Calculated properties

| crystal | system | lab value | theory | calculated E_g [eV] |
|---|---|---|---|---|
| ε-indium(II) selenide | (0001) plane strained biaxially by +1.5% | unstrained InSe (P-6m2): band gap = 1.31 eV (4 K, near-band-edge photoluminescence peak) | HSE03 | 0.6 |